Within r2SCAN+U, SrMnWO6 (P6322) (remark: the magnetic order is undecided) is found to have a largest atomic moment of 2.62 μB, a magnetisation of 0.00 T and a lead of parallel spins over the best other order of 0.0 meV per magnetic atom.
Sb<sub>2</sub>Po<sub>2</sub>Te (No. 166) was studied in r2SCAN+D4, where its density equals 7.66 g/cm³, its energy above competing phases equals -21 meV/atom and its states at Fermi level equals 0.00 per eV per atom.
Rh<sub>2</sub>OS<sub>2</sub> (No. 73) was studied in r2SCAN+rVV10, where its energy of formation equals -0.52 eV per atom.
Within r2SCAN+U, pyrochlore V<sub>2</sub>Lu<sub>2</sub>O<sub>7</sub> is found to have a largest atomic moment of 0.84 μB, a magnetisation of 0.19 T and a lead of parallel spins over the best other order of 6 meV per magnetic atom. When it is measured, the ordered moment is 0.95 μB (powder, for V, 5 K, SQUID saturation moment per V) and the net moment is 0.176 μB/atom (at 5 K, by magnetisation measurements, on a polycrystal).
VIrO<sub>3</sub> (No. 4) was studied in r2SCAN+U, where its net moment equals 0.21 μB per atom.
Within r2SCAN+rVV10, CrMnZnTe<sub>3</sub> (No. 99) is found to have a volume of 27.5 Å³ per atom.
Ni<sub>5</sub>V<sub>4</sub> (No. 139) was studied in DFT (r2SCAN), where its density equals 7.91 g/cm³, its energy above competing phases equals 85 meV/atom, its cohesive energy equals 4.79 eV/atom and its states at Fermi level equals 0.98 per eV per atom.
SrZrO3 (Imma) was studied in AFQMC on cohesion (with the RPA's size correction), where its cohesive energy by AFQMC equals 6.84 eV per atom and its share of the cohesive energy that comes from correlation equals 32 %.
Within DFT (r2SCAN), CoMgC (No. 156) is found to have an energy of formation of 0.06 eV per atom.
Mo<sub>3</sub>Al<sub>2</sub>O<sub>12</sub> (No. 167) (no spin) was studied in DFT (r2SCAN), where its density equals 3.25 g/cm³ and its cohesive energy equals 5.88 eV/atom.
Within DFT (r2SCAN), GaSiO<sub>2</sub> (No. 166) is found to have a net moment of 0.00 μB per atom.
FeCd<sub>2</sub>AgTe<sub>4</sub> (No. 121) was studied in hybrid DFT (HSE06), where its calculated band gap equals 1.08 eV.
Ru<sub>2</sub>Si (No. 62) (no spin) was studied in DFT (r2SCAN), where its volume equals 13.0 Å³ per atom.
Tl<sub>2</sub>Sc<sub>3</sub>Pm<sub>3</sub>C<sub>2</sub> (No. 166) was studied in DFT (r2SCAN), where its bulk modulus equals 85 GPa.
Within DFT (r2SCAN), Fe3N3H2 (P1) is found to have an energy of formation of -0.07 eV per atom.
A15 Ta was studied in DFT (r2SCAN), where its energy of formation equals 0.02 eV per atom.
CaCO<sub>3</sub> (No. 2) was studied in DFT (r2SCAN), where its electronic permittivity by r2SCAN equals 2.68. Experimentally, CaCO3 (calcite, R-3c) has an electronic permittivity of 2.683 (in the basal plane, extrapolated from visible refractive index, refractive index dispersion).
Bi<sub>2</sub>AgSbO<sub>6</sub> (No. 2) was studied in r2SCAN+rVV10, where its volume equals 14.7 Å³ per atom.
Within AFQMC on cohesion (against r2SCAN), Si2ON2 (Cmc21) is found to have a correction by AFQMC to the cohesive energy of 0.05 eV per atom.
GeSi<sub>2</sub>Te<sub>5</sub> (No. 14) was studied in HSE06+D3, where its energy of formation equals -0.04 eV per atom.
Within DFT (r2SCAN), RbTiCdAs2 (P-4m2) is found to have an energy of formation of -0.54 eV per atom.
Sc2ZrTaN5 (P1) (no spin) was studied in DFT (r2SCAN), where its volume equals 12.5 Å³ per atom.
Cu<sub>11</sub>O<sub>5</sub> (No. 2) was studied in DFT (r2SCAN), where its calculated band gap equals 0.00 eV.
Within DFT (r2SCAN), PtRhMg<sub>2</sub> (No. 225) is found to have a shear modulus of 68.5 GPa and a Young's modulus of 176 GPa.